How well do first-principles methods describe cubic perovskite AgZnF3?

Volume: calculated: r2SCAN+rVV10 12.46 Å³/atom; SCAN 12.49 Å³/atom; PBEsol 12.68 Å³/atom; r²SCAN 12.65 Å³/atom; PBE 13.47 Å³/atom; PET-OMat-S (machine-learned potential) 13.51 Å³/atom; PET-MAD-S 1.6 (machine-learned potential) 12.64 Å³/atom; HSE06 13.07 Å³/atom; LDA 11.84 Å³/atom | expt.: 11.77 Å³/atom (diffraction)
Lattice constant a: calculated: r²SCAN 3.984 Å | expt.: 3.98 Å (cubic perovskite); 3.972 Å (cubic perovskite)